Computed values

Ga<sub>2</sub>W<sub>3</sub>Nb<sub>3</sub> in R32, rhombohedral, (11-20) in-plane biaxial strain of +0.5% by rSCAN → density of states within about 0.2 eV of the Fermi energy 0.961 states/eV per atom
Nb<sub>4</sub>Ta<sub>5</sub> in I4/mmm, tetragonal, [001] axis strained uniaxially by +3% by v2-sregTM → density of states within about 0.2 eV of the Fermi energy 1.426 states/eV per atom
AlPd<sub>7</sub> in I4/mmm, tetragonal, (001) in-plane biaxial strain of +1.6% by r2SCAN → density of states within about 0.2 eV of the Fermi energy 1.078 states/eV per atom, average of the two in-plane principal stresses (tension taken as positive) 1.797 GPa
Co2FeSi in Fm-3m, +3.6% shear strain between [001] and [110] by PBEsol (remark: doubtful: the average over energy may be far from the value at the Fermi level itself, and can even change the other way) → density of states within about 0.2 eV of the Fermi energy 1.241 states/eV per atom
Ag<sub>2</sub>Mg<sub>3</sub>P<sub>2</sub>S in P4/mmm, tetragonal, P = 8 GPa by r2SCAN → density of states within about 0.2 eV of the Fermi energy 0.369 states/eV per atom
SnPTe3 in R-3 by r2SCAN+D3(BJ) → density of states within about 0.2 eV of the Fermi energy 0.095 states/eV per atom
MgSc3C in Cmmm, on the lattice of MgSc3O by BEEF-vdW (remark: doubtful: the average over energy may be far from the value at the Fermi level itself, and can even change the other way) → density of states within about 0.2 eV of the Fermi energy 1.165 states/eV per atom
Zr<sub>5</sub>B<sub>4</sub> in R-3m, rhombohedral by rev-vdW-DF2 → density of states within about 0.2 eV of the Fermi energy 0.711 states/eV per atom
MoTaAsP in Imm2, orthorhombic, [100] axis strained uniaxially by +0.75% by r2SCAN+rVV10 → density of states within about 0.2 eV of the Fermi energy 0.356 states/eV per atom, avg. Fermi velocity v<sub>F</sub> 5.073 10⁵ m/s
Mn2IrCo2PtAl2 in P-4m2 by HSEsol → density of states within about 0.2 eV of the Fermi energy 0.323 states/eV per atom, degree of spin polarisation around E<sub>F</sub> -18.63 %, maximum local spin moment 3.858 Bohr magnetons
BaAu2Si in P63/mmc by HSE06 → density of states within about 0.2 eV of the Fermi energy 0.343 states/eV per atom
PbFe<sub>5</sub> in P-3m1, trigonal by BEEF-vdW → density of states within about 0.2 eV of the Fermi energy 0.658 states/eV per atom, degree of spin polarisation around E<sub>F</sub> -32.29 %, maximum local spin moment 2.620 Bohr magnetons
gupeiite (triiron silicide), [111] axis strained uniaxially by -3% by HSE06 → density of states within about 0.2 eV of the Fermi energy 0.230 states/eV per atom, degree of spin polarisation around E<sub>F</sub> 1.80 %, maximum local spin moment 2.932 Bohr magnetons [experiment: unstrained Fe3Si (DO3 ordered, Fm-3m): ordered moment 1.35 μB (for Fe, polarized neutron diffraction)]
Au<sub>4</sub>W in I4/m, tetragonal, [100] axis strained uniaxially by -1% by PBEsol (remark: doubtful: the average over energy may be far from the value at the Fermi level itself, and can even change the other way) → density of states within about 0.2 eV of the Fermi energy 0.960 states/eV per atom
In<sub>3</sub>As<sub>2</sub>Sb in Immm, orthorhombic, (001) in-plane biaxial strain of +2% by r2SCAN+SOC → density of states within about 0.2 eV of the Fermi energy 0.543 states/eV per atom
ZnCo<sub>2</sub>Fe in Fm-3m, cubic by BEEF-vdW → density of states within about 0.2 eV of the Fermi energy 0.813 states/eV per atom, avg. Fermi velocity v<sub>F</sub> 2.608 10⁵ m/s, degree of spin polarisation around E<sub>F</sub> -52.86 %, Hill shear modulus 66.69 GPa, Young's modulus (Voigt–Reuss–Hill average) 176.1 GPa, elastic stiffness c11 193.8 GPa
Al<sub>3</sub>Cu<sub>3</sub>Ni in R3m, rhombohedral by r2SCAN → density of states within about 0.2 eV of the Fermi energy 0.315 states/eV per atom
Y2CoFeCSi2 in Cm by HLE17 → density of states within about 0.2 eV of the Fermi energy 0.563 states/eV per atom
Al<sub>4</sub>Au<sub>3</sub>Ru in P4/mmm, tetragonal, in the unit cell of RuPt<sub>3</sub>Al<sub>4</sub> by LDA → density of states within about 0.2 eV of the Fermi energy 0.358 states/eV per atom
TlAg<sub>2</sub>Se<sub>2</sub> in I4/mmm, tetragonal by PBEsol → density of states within about 0.2 eV of the Fermi energy 0.673 states/eV per atom
CoRhZr<sub>4</sub> in I422, tetragonal by vdW-DF-cx → density of states within about 0.2 eV of the Fermi energy 1.267 states/eV per atom
V<sub>2</sub>CrCN<sub>2</sub> in I4/mmm, tetragonal, in the unit cell of CrNb<sub>2</sub>CN<sub>2</sub> by v2-sregTM (remark: doubtful) → density of states within about 0.2 eV of the Fermi energy 0.597 states/eV per atom, degree of spin polarisation around E<sub>F</sub> -36.74 %, maximum local spin moment 2.267 Bohr magnetons
Hg3RbNa2BiAs in P3m1 by HSE06 → density of states within about 0.2 eV of the Fermi energy 0.270 states/eV per atom
WZr<sub>2</sub>Si<sub>2</sub> in P4/mbm, tetragonal, (001) in-plane biaxial strain of +2.4% by r2SCAN → density of states within about 0.2 eV of the Fermi energy 0.302 states/eV per atom, E<sub>strained</sub> − E<sub>unstrained</sub> 20.67 meV per atom, average of the two in-plane principal stresses (tension taken as positive) 7.818 GPa